compound & symmetry & functional & calculated energy gap [eV] & expt. \\
\hline
zinc blende aluminum phosphide & F-43m, no. 216 & GGA-PBE & 1.63 & band gap 2.5 eV \\